Within r2SCAN meta-GGA, Mg2NiO3 [C2/m, no. 12] is found to have a density of 4.67 g/cm³, an energy above competing phases of 17 meV/atom and a cohesive energy of 5.14 eV/atom.

Within r2SCAN meta-GGA, the (201) surface of Co5Ni7 [Cmmm] is found to have a surface energy of 2.2 J/m2.

Sc2OsZn [Fm-3m, no. 225] was studied in r2SCAN+rVV10, where its bulk modulus equals 133 GPa.

Within r2SCAN+rVV10, the Ba2PtSb2(2 0 -1) surface [C2/m, no. 12] is found to have a surface energy of 0.6 J/m2.

magnesium cobalt pyrophosphate [C2, no. 5] was studied in r2SCAN+U, where its calculated least direct gap equals 3.89 eV.

Ba3Au3Zn [C2/m, no. 12] was studied in r2SCAN meta-GGA, where its calculated band gap equals 0.0 eV.

Fe5NiGa6 [Cmmm, no. 65] was studied in r2SCAN meta-GGA, where its volume equals 13 Å³/atom.

Within HSE06, as a correction to r2SCAN+U+rVV10, the (110) surface of Bi2MgO6 [P42/mnm] (remark: about 1.5 eV less on a face of like energy; a learned potential puts a cut that couldn't be used 0.08 J/m² lower) is found to have an ionisation energy by HSE06 of 8.91 eV and an electron affinity by HSE06 at the most stable face of 7.82 eV.

Within r2SCAN meta-GGA, Sc3As2Se [Immm, no. 71] is found to have a volume of 20 Å³/atom.

MgSnO3 [R32] was studied in r2SCAN meta-GGA, where its volume equals 11 Å³/atom.

KInTe2 [I4/mcm, no. 140] (spin-restricted) was studied in r2SCAN+rVV10, where its formation energy equals -0.9 eV/atom.

NiAs-type zirconium monotelluride was studied in r2SCAN meta-GGA, where its volume equals 24 Å³/atom. Experiment gives it a volume of 22.75 Å³/atom (diffraction).

Within r2SCAN meta-GGA, Nb53Cu [Pm-3m] (no spin) is found to have a formation energy of 0.0 eV/atom.

Within HSE06, as a correction to r2SCAN+U+rVV10, the Ca2MnF6(1 1 0) surface [P4_2/mnm, no. 136] is found to have an ionisation energy by HSE06 of 7.38 eV and an electron affinity by HSE06 at the most stable face of 1.98 eV.

BiTa3O9 [Pnma, no. 62] was studied in DD-r2SCANH with spin-orbit coupling, where its excess of the least direct gap over the band gap by DD-r2SCANH equals 0.00 eV.

CdBe2Se3 [Fdd2, no. 43] was studied in G0W0@r2SCAN (with r2SCAN's spin-orbit coupling added), where its calculated least direct gap by G0W0 with spin-orbit coupling equals 3.75 eV and its calculated excess of the least direct gap over the band gap by G0W0 with spin-orbit coupling equals 0.00 eV.